- SrMgHfPt2(100) surface (I-4m2, tetragonal), 6.5 Å film: PBEsol surface energy 1.24 J/m2
- SbSeO, 2D sheet: HSEsol calculated widest gap near the Fermi level 1.980 eV, calculated gap between filled and empty levels 1.980 eV
- Nb2Cr3Al (R-3m, rhombohedral), Sn_Al defect, 1 in 4: PET-OMat-S (machine-learned potential) substitution energy 1.05 eV
- Ga2PAs (Pm), Se substituting for P (site 2 of 4), 12.5% Se: TASK calculated widest gap near the Fermi level 1.546 eV, calculated gap between filled and empty levels 0.000 eV [measured: undoped Ga2PAs (alloy, F-43m): band gap = 2.0 eV (300 K)]
- Y8CTe3S3 (R-3m, rhombohedral), Te_Y^{0} defect (5-fold site), 30-atom cell: r2SCAN mean outward shift of the defect site's first shell of neighbours 0.267 Å, largest shift of a host atom 0.525 Å
- V2MoMn (P4/mmm), neutral Mo vacancy, 32-atom cell: r2SCAN mean outward shift of the defect site's first shell of neighbours -0.073 Å, largest shift of a host atom 0.075 Å
- GeSiC(110) surface (I41md, tetragonal), 5.9 Å film: r2SCAN work function 5.16 eV
- Ba2Ga3Sn (Pmm2), neutral Sn-on-Ga antisite (next to 2 Ga and 1 Sn), 24-atom cell, from the pure elements: PET-OMAD-S (machine-learned potential) formation energy -0.19 eV
- In4GaAl3Sb8 (Cm), Ge substituting for Al (site 3 of 3), 11.1% Ge: TM calculated widest gap near the Fermi level 0.330 eV, calculated gap between filled and empty levels 0.000 eV
- TaRuNiSi3 (Cm, monoclinic): r2SCAN density of states within about 0.4 eV of the Fermi level 0.358 states/eV per atom
- Cu2Sn3 (P63/mmc), (0001) surface, 18.8 Å film: LDA density of states within about 0.2 eV of the Fermi level 0.368 states/eV per atom
- Sr2Pt4Al3Si (C222, orthorhombic), Si_Al^{0} defect (4-fold site), 30-atom cell: PBEsol mean outward shift of the defect site's first shell of neighbours -0.063 Å, largest shift of a host atom 0.063 Å
- Ge4RuP4 (P1, triclinic), As_P defect (site 4 of 4), 1 in 16: CAM-B3LYP calculated widest gap near the Fermi level 4.571 eV, calculated gap between filled and empty levels 4.571 eV
- NbTa7Mo (Imm2, orthorhombic): HSE06 calculated band gap 0.00 eV
- Ca2AgTeO6 (P1, triclinic), S_O defect (site 4 of 6), 1 in 18: r2SCAN density of states within about 0.4 eV of the Fermi level 0.250 states/eV per atom
- RbKNaReO4 (I-4, tetragonal): PBEsol bulk modulus 38 GPa
- Zr3IrGa5 (P31m, trigonal), Al_Ga defect (12-fold site), 1 in 15: rev-vdW-DF2 (remark: doubtful: it includes the strain energy of another functional's geometry) substitution energy -0.35 eV
- CaIrO3-type MgGeO3, As_Ge defect, 1 in 6: LDA calculated widest gap near the Fermi level 1.697 eV, calculated gap between filled and empty levels 0.000 eV [measured: undoped MgGeO3 (Pbca): optical gap = 5.68 eV (polycrystal, 295 K, diffuse reflectance)]
- MgMnGe (P4/nmm), (100) surface, 7.7 Å film: r2SCAN (remark: doubtful: it includes the strain energy of another functional's geometry) surface energy 1.25 J/m2
- BaMgAg(100) surface (I4/mmm, tetragonal), 11.8 Å film: LDA (remark: doubtful: it includes the strain energy of another functional's geometry) surface energy 0.67 J/m2
- ZrNb2CN2(10-10) surface (P-3m1, trigonal), 8.2 Å film: TM density of states within about 0.2 eV of the Fermi level 0.352 states/eV per atom
- FePt (Pmma, orthorhombic), V_Fe^{0} defect, 32-atom cell: PBEsol density of states within about 0.4 eV of the Fermi level 0.857 states/eV per atom, spin polarisation near the Fermi level 1.03 %, net spin moment of the cell 2.864 μB, largest spin moment on one atom 2.897 μB
- UV2O6(11-20) surface (P-31m, trigonal), 4.9 Å film: r2SCAN (remark: doubtful: so small a gap may close between the k-points) calculated band gap 0.04 eV
- KIBr2 (R-3m, rhombohedral): vdW-DF-cx calculated band gap 1.88 eV
- ordered MgS0.5Te0.5 (I-42d, tetragonal): PBEsol shear modulus (Hill average) 14.46 GPa, Young's modulus (Hill average) 39.28 GPa, elastic constant C11 57.24 GPa, elastic constant C12 40.78 GPa, elastic constant C13 41.02 GPa, elastic constant C33 56.17 GPa
- WTiO4, thin film exposing the (110) face, about 7 Å thick ({100} on the underlying tetragonal axes), with Te for the outermost O: PBEsol work function 4.59 eV
- Cu2AlBSe4(100) surface (I-4, tetragonal), 13.4 Å film: HISS+SOC ionization potential 6.52 eV
- MnFe2Ni4Ga (Amm2, orthorhombic): WC (remark: doubtful: it includes the strain energy of another functional's geometry) energy of mixing from MnFe6Ga and MnNi6Ga in the P-6m2 structure 52.17 meV/atom
- SrPd2P4(100) surface (I4/mmm, tetragonal), 6.9 Å film: LDA (remark: doubtful) work function 4.34 eV
- Ti2Rh (I4/mmm, tetragonal): vdW-DF-C09 density of states within about 0.2 eV of the Fermi level 0.502 states/eV per atom, mean Fermi velocity 3.919 10⁵ m/s
- MgYSc2Cu4 (R-3m), neutral B interstitial, 32-atom cell: optPBE-vdW density of states within about 0.4 eV of the Fermi level 0.661 states/eV per atom
- LiYS2 (I41/amd, tetragonal), Y_Li^{0} defect, 32-atom cell: r2SCAN+rVV10 (remark: doubtful: the moment doesn't fit the electron count, so bands are partly filled on this k-mesh) net spin moment of the cell 1.037 μB, largest spin moment on one atom 0.109 μB